First-principles data

orthorhombic Ti<sub>2</sub>SeS (Imm2, orthorhombic) | DFT (PBE) | calculated energy band gap: 0.00 eV
WMoO6 (Pmn21), sheet, 2 layers | HSE06@PBE | calculated energy band gap: 2.76 eV
alpha-GeS, 2D sheet, 2 ML | DFT-LDA | calculated energy band gap: 1.05 eV [measured: GeS (Pnma): band gap 1.6 eV (nanostructure, 60 layers, absorption edge)]
CrMnAs<sub>2</sub>, thin film exposing the (010) face, ~12 Å thick, indexed on the ordered crystal's axes, outermost Cr replaced by V | r2SCAN meta-GGA | calculated energy band gap: 0.00 eV
hexagonal BN (P-6m2, hexagonal), 2D sheet, layer count 1 | PBE0 | calculated energy band gap: 6.31 eV [measured: BN (P-6m2): optical gap 6.15 eV (nanostructure, 1 layer, 4 K, deep-UV reflectance contrast)]
rhombohedral PbCdSSe (R3m, rhombohedral), (11-20) face, 8.2 Å slab | HSE03 | calculated energy band gap: 1.78 eV
cubic K<sub>2</sub>S (Fm-3m, cubic), (111) face, 4.3 Å slab | HSEsol | calculated energy band gap: 2.67 eV
monoclinic ZnCd<sub>2</sub>Ga<sub>2</sub>GeO<sub>8</sub> (Cm, monoclinic) | PBE+D3(BJ) | calculated energy band gap: 0.57 eV
hexagonal InGaO<sub>3</sub>, (10-10) face, 8.6 Å slab | HSE06@PBE | calculated energy band gap: 2.86 eV [measured: bulk InGaO3 (β-Ga2O3 type, C2/m): band gap 3.3 eV (approximate)]
orthorhombic Na<sub>4</sub>ZnCdS<sub>4</sub> (I222, orthorhombic), (001) face, 16.3 Å slab | DFT-LDA | calculated energy band gap: 1.89 eV
trigonal GeS<sub>2</sub> (P3<sub>2</sub>21, trigonal), (10-11) face, 8.0 Å slab | DFT-LDA | calculated energy band gap: 0.67 eV [measured: bulk GeS2 (amorphous): optical gap 3.07 eV]
trigonal Cd<sub>2</sub>ZnTe<sub>3</sub> (P3m1, trigonal), (11-20) face, 4.6 Å slab | HSE06@PBE | calculated energy band gap: 2.72 eV
orthorhombic YScAl<sub>2</sub>N<sub>4</sub> (Pmmm, orthorhombic) | HSEsol | calculated energy band gap: 1.84 eV
tetragonal Ga<sub>2</sub>Te<sub>5</sub> (I4/m, tetragonal) | DFT (PBE) | calculated energy band gap: 1.00 eV [measured: Ga2Te5 (I4/m): smallest direct gap 1.36 eV (film, optical absorption corrected for scattering)]
In2TeS (Pmn21), (100) surface, 6.3 Å film | HSE06 hybrid DFT (remark: doubtful: the step to a band edge, which was taken from another method's bands, may not hold here) | calculated energy band gap: 0.74 eV
monoclinic PbSO<sub>3</sub> (P2<sub>1</sub>/m, monoclinic), (010) face, 8.0 Å slab | HSE06@PBE | calculated energy band gap: 3.67 eV